First-principles data

r2SCAN+rVV10 run on RhPdAuIn₂ in Amm2, no. 38 finished: theoretical density = 12.49 g/cm^3, energy relative to competing phases = 47 meV/atom, cohesive energy = 4.29 eV/atom, total density of states (TDOS) at E_F = 0.39 per eV per atom
an estimate of Ce³⁺'s light (PBEsol ΔSCF and a learned potential's force constants) run on Li₄CaMg₂Ge₂N₆ in P-1, no. 2 finished: estimated Stokes shift of the Ce³⁺ emission = 0.27 eV, predicted full width at half maximum of each of the two Ce³⁺ emission sub-bands at 300 K = 227 meV
r2SCAN+rVV10 run on Na₄Si₃B₃O₁₂I in P-43n, no. 218 finished: B_0 = 103 GPa
r²SCAN run on Mo₁₆Ru₁₉Ir₁₈Zn₂₇ in Amm2, no. 38, (1 0 0)-oriented surface (remark: on the first side of (100), nearest to Ru) finished: r2SCAN final-state (FS) energy of CH₄ split into neighbouring adsorbates = 0.19 eV
HSE run on PdAlGe2Ir2Te3 in P21/c finished: calculated band-gap energy = 0.09 eV
r²SCAN run on Nb₂₀Co₃Pt₆Al in Pm, no. 6 finished: theoretical density = 10.81 g/cm^3, energy relative to competing phases = 36 meV/atom, cohesive energy = 6.42 eV/atom, total density of states (TDOS) at E_F = 0.78 per eV per atom
r2SCANh run on Lu15AlTi8O40 in P1 finished: E_form = -3.63 eV/atom
r2SCAN+rVV10 run on CuAu-ordered AgInSe2 in P-4m2 finished: E_form = -0.49 eV/atom [experimental value: AgInSe2 (I-42d): formation enthalpy = -241.8 kJ/mol, or -0.6265 eV/atom]